DFT results

monoclinic MoCa3O6 (P21/c) by HSE06 hybrid DFT → theoretical direct gap Eg^dir 4.00 eV, theoretical electronic band gap Eg with SOC included 3.79 eV
rhombohedral TeO3 (R-3c) by HSE06 hybrid DFT → theoretical direct gap Eg^dir 3.02 eV, volumetric mass density 6.32 g/cm^3, formation energy with respect to competing phases -15 meV atom⁻¹ [experimental value: density = 5.07 g/cm³]
tetragonal Be3ZnTe4 (I-42m) by HSE06 hybrid DFT → theoretical direct gap Eg^dir 2.76 eV, theoretical electronic band gap Eg with SOC included 2.45 eV
orthorhombic In3PS3 (Pmn21) by HSE06 hybrid DFT → theoretical direct gap Eg^dir 1.78 eV
KPb2(CO3)2F (P63/mmc) by HSE06 hybrid DFT → theoretical direct gap Eg^dir 4.91 eV, theoretical electronic band gap Eg with SOC included 4.13 eV [experimental value: band gap = 3.9 eV (UV-vis absorption edge)]
hexagonal TaLiO2 (P63/mmc) by HSE06 hybrid DFT → theoretical direct gap Eg^dir 2.72 eV, volumetric mass density 9.66 g/cm^3, formation energy with respect to competing phases -30 meV atom⁻¹
orthorhombic CrAsO4 (Pnma) by HSE06 hybrid DFT → theoretical direct gap Eg^dir 4.38 eV, theoretical electronic band gap Eg with SOC included 4.29 eV
wolframite-type NbScO4 by HSE06 hybrid DFT → theoretical direct gap Eg^dir 5.22 eV, theoretical electronic band gap Eg with SOC included 5.20 eV, volumetric mass density 4.83 g/cm^3, formation energy with respect to competing phases -51 meV atom⁻¹ [experimental value: band gap = 4.8 eV (monoclinic wolframite-type, powder, UV-vis diffuse reflectance)]
monoclinic HgAg2SiSe2S2 (C2) by HSE06 hybrid DFT → theoretical direct gap Eg^dir 1.43 eV
monoclinic Sr2GeTe2S2 (P21/m) by HSE06 hybrid DFT → theoretical direct gap Eg^dir 1.40 eV
orthorhombic ZnCd3O4 (Pmn21) by HSE06 hybrid DFT → theoretical direct gap Eg^dir 1.30 eV [experimental value: ZnCd3O4 (alloy, Fm-3m): optical gap = 2.8 eV]
trigonal BaGe4O9 (P321) by HSE06 hybrid DFT → theoretical direct gap Eg^dir 5.22 eV, theoretical electronic band gap Eg with SOC included 5.22 eV, volumetric mass density 5.08 g/cm^3, formation energy with respect to competing phases -44 meV atom⁻¹ [experimental value: BaGe4O9 (hexagonal): density = 5.09 g/cm³]
defect chalcopyrite Ga2HgSe4 by HSE06 hybrid DFT → theoretical direct gap Eg^dir 1.90 eV [experimental value: smallest direct gap = 1.95 eV (thiogallate, 300 K, optical)]
orthorhombic HoSeBr (Pmmn) by HSE06+D3 (remark: 4f levels left out) → theoretical direct gap Eg^dir 3.08 eV, theoretical electronic band gap Eg with SOC included 2.94 eV
tetragonal Zn4CdTe5 (I-4) by HSE06 hybrid DFT → theoretical direct gap Eg^dir 2.06 eV, theoretical electronic band gap Eg with SOC included 1.75 eV
tetragonal MgAg2GeTe4 (I-42m) by HSE06 hybrid DFT → theoretical direct gap Eg^dir 0.81 eV, theoretical electronic band gap Eg with SOC included 0.57 eV
monoclinic Zn3Se2S (Cc) by HSE06 hybrid DFT → theoretical direct gap Eg^dir 2.68 eV, theoretical electronic band gap Eg with SOC included 2.58 eV
monoclinic TiPtCa2O6 (P21/c) by r2SCAN meta-GGA → theoretical direct gap Eg^dir 1.23 eV
monoclinic Mg2Te3O8 (C2/c) by HSE06 hybrid DFT → theoretical direct gap Eg^dir 4.86 eV, theoretical electronic band gap Eg with SOC included 4.76 eV
orthorhombic InAsTe (Pnma) by HSE06 hybrid DFT → theoretical direct gap Eg^dir 0.72 eV, theoretical electronic band gap Eg with SOC included 0.65 eV
monoclinic ZnTlAsO4 (P21) by HSE06 hybrid DFT → theoretical direct gap Eg^dir 4.58 eV
monoclinic Ga2CdCl8 (Pc) by HSE06 hybrid DFT → theoretical direct gap Eg^dir 5.16 eV
BaSr4O5 (R-3m) by HSE06 hybrid DFT → theoretical direct gap Eg^dir 4.24 eV
Na2AuAs (Cmcm) by HSE06 hybrid DFT → theoretical direct gap Eg^dir 0.82 eV, theoretical electronic band gap Eg with SOC included 0.61 eV